r²SCAN gives NiPtBi3 (space group No. 11) (at a pressure of 2 GPa) a calculated energy band gap of 0.00 eV. r²SCAN predicts that InGa4P2Bi3 (space group No. 44) has a calculated energy band gap of 0.00 eV. GGA-PBEsol predicts that Au4In3Sn3Sb2 (space group R3m) (+1% biaxial strain in the (0001) plane) has a calculated energy band gap of 0.00 eV. HSE gives Pb2CdSnS4 (space group No. 160) a calculated energy band gap of 0.89 eV. HSE predicts that Ir5CuAl4 (space group No. 123) (-1.5% (001) biaxial strain, out-of-plane dimension fixed) has a calculated energy band gap of 0.00 eV. BEEF-vdW predicts that Ca2Ni2Al (space group No. 71) has a calculated energy band gap of 0.00 eV. HISS gives lanthanum monogermanide (space group No. 63) a calculated energy band gap of 0.00 eV. Measurements on LaGe (Pnma) find a band gap of 0 eV (a metal, no gap). HSE predicts that Nb6Mg3Ag (space group No. 38) has a calculated energy band gap of 0.00 eV. TPSS predicts that In2PbCl2Br2 (space group C2/m) (+2.4% biaxial strain in the (001) plane, other dimensions held) has a calculated energy band gap of 1.90 eV. LDA (VWN) gives SrMgAg5 (space group I-4m2) (+1% biaxial strain in the (001) plane) a calculated energy band gap of 0.00 eV. r²SCAN predicts that C4H12Br4FeP (space group F-43m) (at 2 GPa) has a calculated energy band gap of 1.61 eV. SCAN gives C22H4F8O2 (space group No. 2) (at a pressure of 6 GPa) a calculated energy band gap of 1.43 eV. HSE gives Zr3ScPt4Pd8 (space group No. 139) a calculated energy band gap of 0.00 eV. HSE03 predicts that Hf4GaO8 (space group No. 216) (-0.5% (001) biaxial strain) has a calculated energy band gap of 0.00 eV. evGW0@r2SCAN predicts that Cs2GeCl3Br (space group I4mm) has a calculated energy band gap of 3.02 eV. CAM-B3LYP gives CdSnZn2Te4 (space group No. 82) (+0.75% (001) biaxial strain) a calculated energy band gap of 3.09 eV. PBE0@PBE predicts that a sheet of ordered W0.5Mo0.5O3 (ε_biax = +2% in plane) has a calculated energy band gap of 3.95 eV. PBE0 predicts that Cd5SSeTe3 (space group Cm) has a calculated energy band gap of 1.81 eV. HSE06+D3 gives C9H7P3 (space group No. 2) a calculated energy band gap of 1.92 eV. HSE gives NaAlSiSe4 (space group No. 82) a calculated energy band gap of 4.06 eV. HSE predicts that CuOF (space group No. 12) has a calculated energy band gap of 0.00 eV. DD-r2SCANH gives Mg4SSe3 (space group Amm2) (+3.6% biaxial strain in the (001) plane) a calculated energy band gap of 4.28 eV. HSE gives Sn3Si3C4Ge2 (space group No. 156) (at a pressure of 2 GPa) a calculated energy band gap of 0.00 eV. PBEsol+DMFT gives Cr3Co (space group No. 63) a calculated energy band gap of 0.00 eV.